Computed values

| Formula | Space group | System | experimental value | Theory | Remark | Result |
|---|---|---|---|---|---|---|
| Ag15In4Sn | P4/mmm, #123 | neutral point defect V_In (site 2 of 2), 40-atom cell | - | r²SCAN+rVV10 | - | density of states within about 0.4 eV of the Fermi level 0.290 states/eV per atom |
| ordered AgTe0.5S0.5(100) surface | Cmc2_1, #36 | 8.9 Å film | - | DFT (r2SCAN) | - | surface energy 0.3 J/m² |
| Cu2ZrSTe2 | P-1, #2 | neutral point defect Zr_Cu (next to 1 Cu, 2 S, 2 Te and 2 Zr), 24-atom cell | - | hybrid DFT (HSE06) | - | calculated widest gap near the Fermi level 0.337 eV; calculated gap between filled and empty levels 0.337 eV; net spin moment of the cell 1 μB; largest spin moment on one atom 0.208 μB |
| Pb2CdSeTe2 | C2/m, #12 | - | - | HISS | - | calculated smallest direct gap 1.313 eV; hole mass (harmonic mean over directions) 0.240 m_e |
| HfTiN | C2/m, #12 | neutral point defect Ti_Hf, 36-atom cell, from the pure elements | - | DFT (r2SCAN) | - | formation energy 0.0 eV |
| Sc2RhZn | Fm-3m, #225 | - | - | DFT (r2SCAN) | - | lattice constant a 6.536 Å |
| Ni4Cu3Al(100) surface | I4/mmm, #139 | 5.4 Å film | - | DFT (PBEsol) | - | density of states within about 0.2 eV of the Fermi level 0.940 states/eV per atom |
| ScZr8 | I4/mmm | - | - | DFT (PBEsol) | without LO-TO splitting | highest zone-center phonon frequency 197 cm⁻¹ |
| CsKMgPb | Pm | Sb substituting for Pb, 1 in 12 | - | vdW-DF-C09 | doubtful: it includes the strain energy of another functional's geometry | substitution energy -0.9 eV |
| Sr2Ir2CuSi3(010) surface | Amm2, #38 | 4.2 Å film | - | hybrid DFT (HSE06) | - | calculated band gap 0.0 eV |
| Co2NiAl | R3m, #160 | point defect Ru_Co (next to 9 Co and 3 Ni), 6.25% Ru | - | DFT (PBEsol) | - | lattice constant a 2.569 Å; lattice constant c 47.30 Å; mean distance from the doped site to its 12 nearest neighbours 2.540 Å; change in volume per atom 0.957 % |
| MgSc2B6 | P6/mmm, #191 | - | - | hybrid DFT (HSE06) | - | volume 10 Å³ per atom |
| In2S3 | Cm, #8 | sheet, 2 layers | - | HSE06+D3 | doubtful | ionization potential 7.0 eV |
| AgAlGeS4 | I-4 | neutral S vacancy, 35-atom cell, from the pure elements | - | SCAN+rVV10 | doubtful: it includes the strain energy of another functional's geometry | formation energy 2.5 eV |
| Fe2Ir(001) surface | Cmcm, #63 | 10.1 Å film | - | hybrid DFT (HSE06) | not the ground state; doubtful: it includes the strain energy of another functional's geometry | surface energy 1.1 J/m² |
| BaNiGa2 | Cmcm | (001) surface, 7.1 Å film | - | hybrid DFT (HSE06) | - | density of states within about 0.2 eV of the Fermi level 0.433 states/eV per atom |
| δ1-MoN | - | - | - | DFT (LDA) | - | density of states within about 0.4 eV of the Fermi level 0.558 states/eV per atom |
| Bi2VSbO8 | I-4, #82 | - | - | MACE-MPA-0+D3(BJ) (machine-learned potential) | - | volume 13 Å³ per atom |
| MnPt3 | P63/mmc | - | MnPt3 (Pm-3m): volume = 14.80 Å³/atom (diffraction) | PET-OMat-S (machine-learned potential) | - | volume 15 Å³ per atom |
| K5PdO2Br | P4/mmm, #123 | point defect Sr_K (10-fold site), 1 in 20 | - | DFT (PBEsol) | doubtful: the moment doesn't fit the electron count, so bands are partly filled on this k-mesh | net spin moment of the cell 0.774 μB; largest spin moment on one atom 0.011 μB |
| MgAg2TeSe4 | Imma | Cu substituting for Mg, 1 in 4 | - | DFT (PBEsol) | - | density of states within about 0.4 eV of the Fermi level 0.342 states/eV per atom |
| ZrSe | P6_3/mmc, #194 | - | - | r²SCAN+SOC | - | calculated band gap 0.0 eV |
| YTlGeBr6 | - | (11-20) film, about 14 Å thick (on the ordered crystal's own axes) | - | DFT (r2SCAN) | - | electron affinity 3.1 eV |
| ordered Hg0.8Zn0.2Se0.4Te0.6 | Imm2, #44 | neutral point defect Se_i, 30-atom cell, from the pure elements | - | hybrid DFT (HSE06) | doubtful: it includes the strain energy of another functional's geometry | formation energy 1.2 eV |
| HfZrIr4Zn2 | P4/mmm | - | - | DFT (PBEsol) | doubtful | density of states within about 0.4 eV of the Fermi level 0.197 states/eV per atom |
| TiMo3Se2Te6 | P3m1, #156 | neutral point defect V_Te (site 3 of 6), 36-atom cell | - | r²SCAN+rVV10 | - | mean outward shift of the defect site's first shell of neighbours 0.226 Å; largest shift of a host atom 0.403 Å |
| Hf2Mo4CN5 | C2, #5 | neutral point defect V_Hf, 36-atom cell, from the pure elements | - | hybrid DFT (HSE06) | doubtful: it includes the strain energy of another functional's geometry | formation energy 4.3 eV |
| MgPd5Zn2(100) surface | I4/mmm, #139 | 6.1 Å film | - | hybrid DFT (HSE06) | - | calculated band gap 0.0 eV |
| V2Pd5(001) surface | C2/c, #15 | 10.4 Å film | - | DFT (r2SCAN) | doubtful: it includes the strain energy of another functional's geometry | surface energy 1.9 J/m² |
| CrB4(001) surface | Pnnm, #58 | 7.1 Å film | - | PBEsol+DMFT | - | largest lasting moment of a d shell in the paramagnet 0.957 μB; largest instantaneous moment of a d shell 2.062 μB |
| ordered W0.5Mo1.5CuAl5 | Cmmm, #65 | neutral point defect Cu_Mo (next to 12 Al), 32-atom cell | - | HISS | - | density of states within about 0.4 eV of the Fermi level 0.146 states/eV per atom |
| LaCrFeP2 | I-4m2, #119 | - | - | hybrid DFT (HSE06) | - | density of states within about 0.4 eV of the Fermi level 0.285 states/eV per atom; spin polarisation near the Fermi level 10.57 %; largest spin moment on one atom 2.249 μB |